Calculated properties

| Crystal | Space group | Case | measured | Method | Remark | Result |
|---|---|---|---|---|---|---|
| ordered Sn0.5Ge0.5O2 | No. 31 | neutral vacant oxygen site (next to 3 Sn), 24-atom cell | - | GGA-PBE | - | mean radial shift ⟨Δr⟩ of the defect's first neighbours (negative if inward) -0.015 Å; max. displacement of host atoms 0.143 Å |
| AlGaO3 | No. 148 | - | AlGaO3 (alloy, R-3c): band gap 6.45 eV (film, XPS energy-loss onset) | HSE06@PBE | - | computed energy band gap 5.48 eV |
| orthorhombic SiP2 | Pbam | sheet, 2 layers | bulk SiP2 (Pbam): optical gap 1.89 eV (300 K, optical absorption) | HSE06@PBE | - | computed minimum direct band gap 2.058 eV |
| ordered Ge0.7Si0.3 | No. 8 | antimony on the silicon site (next to 3 Ge and 1 Si), 1 in 9 | - | GGA-PBE | doubtful: it includes the strain energy of another functional's geometry | substitutional energy 0.91 eV |
| HgKAs | No. 194 | - | - | GGA-PBEsol | - | formation energy -0.36 eV per atom |
| Zn3HgCdS5 | No. 160 | - | - | PET-OMAD-S (machine-learned potential) | - | Voigt–Reuss–Hill shear modulus 24.49 GPa; polycrystalline Young's modulus (Hill) 65.51 GPa; C11 97.90 GPa; C12 51.81 GPa; C13 45.23 GPa; C33 127.4 GPa |
| Nb2Se3 | No. 11 | (010) face, 5.2 Å film | - | GGA-PBE | - | CBM depth below vacuum 4.41 eV |
| TiHf2C3 | No. 10 | - | - | GGA-PBE | - | average DOS within approximately ±0.4 eV of the Fermi level 0.152 states/eV per atom |
| In2SbBi | No. 11 | (010) face, 4.8 Å film | - | LDA | - | WF 4.42 eV |
| Si2CGe | No. 1 | - | - | PW91 | - | average DOS within approximately ±0.4 eV of the Fermi level 0.171 states/eV per atom |
| Y2La2N3F3 | No. 6 | strontium on the lanthanum site (next to 4 F and 3 N), 12.5% Sr | - | GGA-PBEsol | - | lattice parameter a 6.053 Å; length of lattice vector b 3.732 Å; cell length c 7.007 Å; average of the 7 shortest interatomic distances from the doping site 2.605 Å; relative variation of the volume per atom 0.001 % |
| Pt4Se3STe4 | - | isolated sheet | - | HSE06@PBE | doubtful | ionization energy 5.95 eV |